First-principles data

[HSE06 hybrid DFT] Zr₃O₃N₂ (space group Cmcm, no. 63): E_f = -2.79 eV atom⁻¹
[r2SCAN meta-GGA] Sr₂Sc₂(B₂O₅)(BO₃)₂ (space group P1̄, no. 2): shear modulus = 53 GPa, E = 137 GPa
[r2SCAN's bands fitted to HSE06's (with spin-orbit coupling)] HgAlSbTe (space group R3m, no. 160): SOC-included HSE06 gap of the input bands = 0.68 eV
[r2SCAN meta-GGA] AgPbSbS3 (space group P21/c): atomic volume = 24.7 A^3/atom; vs expt.: volume 23.86 Å³/atom (diffraction)
[r2SCAN+rVV10] In4Sb3P (space group P-43m), (331) surface: surface energy = 0.69 J/m²
[r2SCAN+rVV10, quasi-harmonic to first order] B3 beryllium telluride: linear thermal expansivity α averaged from 300 K to 1000 K using the r2SCAN meta-GGA = 9.7 10⁻⁶/K, r2SCAN thermal pressure coefficient at 300 K = 1.43 MPa/K, mode-averaged Grüneisen parameter at 300 K calculated with the r²SCAN functional = 0.94, mean linear thermal expansion coefficient at 300 K from r2SCAN = 8.0 10⁻⁶/K; vs expt.: linear thermal expansion coefficient 7.66 10⁻⁶/K (300 K, handbook value)
[Boltzmann equation in PET-MAD, on a structure that the potential relaxed and DFT didn't, with Sn's mass set to 47.9] YSnSbO6 (space group P21/c), temperature: 300, mass of: Sn, mass: 47.9: coherence fraction κC/κL at 300 K (MLIP, BTE, one element's mass changed) = 7.14 %, proportion of heat-carrying phonon scattering due to 4-phonon interactions at 300 K (Peierls-Boltzmann equation, machine-learning force field, one element assigned a different mass) = 5.5 %, phonon mean free path at 50% cumulative lattice thermal conductivity at 300 K (BTE, machine-learning potential, one element's mass changed) = 35.1 nm, a-axis lattice thermal conductivity at 300 K (BTE, machine-learned potential, atomic mass of one element modified) = 6.39 W/mK, b-axis lattice thermal conductivity κ_lat at 300 K with mass substitution on one element (machine-learned interatomic potential, phonon BTE) = 6.08 W/mK, κ_lat,c (300 K, BTE, ML potential, mass substitution on one element) = 5.71 W/mK
[r2SCAN, with independent particles] CsCl-type MnZn: film k at 365 nm = 2.60, film refractive index at 365 nm = 3.49